PET-MAD-S 1.6 (machine-learned potential) gives WMo in P4/mmm (on the lattice of WRu) a lowest optical phonon at the zone centre (negative if imaginary) of 166.4 cm⁻¹.
r2SCAN meta-GGA predicts that SiO₂ in C2 has a calculated smallest direct gap of 6.400 eV. When SiO2 (P42/mnm) is measured, the optical gap is 8.75 eV (single crystal, 290 K, optical absorption threshold).
DFT-LDA gives CoPdSi₄ in P4/mmm a density of states within about 0.2 eV of the Fermi level of 0.206 states/eV per atom.
HSE06@PBE predicts that Sn2SSe3 in P-3m1 (at 0.5 GPa) has a calculated band gap of 1.3 eV.
GLLB-SC gives ordered Ga₀.₅Al₀.₅N in P3m1 (-2% (0001) biaxial strain) a mean electron effective mass of 0.26 m_e.
DFT (PBEsol) gives 2H-ZnSe (-1% (0001) biaxial strain) a calculated smallest direct gap of 1.302 eV. Experiment gives unstrained ZnSe (wurtzite, P63mc) a band gap of 2.8 eV (300 K, direct).
DFT (PBE) predicts that Rh has a bulk modulus of 254 GPa. As measured, it has a bulk modulus of 270.4 GPa (300 K).
DFT (PBE) predicts that lithium niobate-type MgTiO₃ has a calculated smallest direct gap of 3.573 eV. Experiment gives MgTiO3 (R-3) a band gap of 3.7 eV (298 K).
r2SCAN meta-GGA gives ordered Hg₀.₅Cd₀.₅Se₀.₅Te₀.₅ in Pmm2 (-3% (010) biaxial strain) an energy relative to the unstrained cell of 12.71 meV/atom and a mean in-plane stress, positive in tension of -2.030 GPa.
DFT (PBEsol) gives Au₄PbSiP₂Sb₂ in Amm2 a lattice constant a of 10.81 Å, a lattice constant b of 3.565 Å, a lattice constant c of 11.86 Å, a density of 9.652 g/cm³ and a mean distance to the nearest neighbour of 2.417 Å.
DFT (PBE) gives HfSiC₂ in P6₃mc a formation energy of -0.1 eV/atom.
RPBE gives Al3PAsSb in P3m1 a formation energy of -0.4 eV/atom.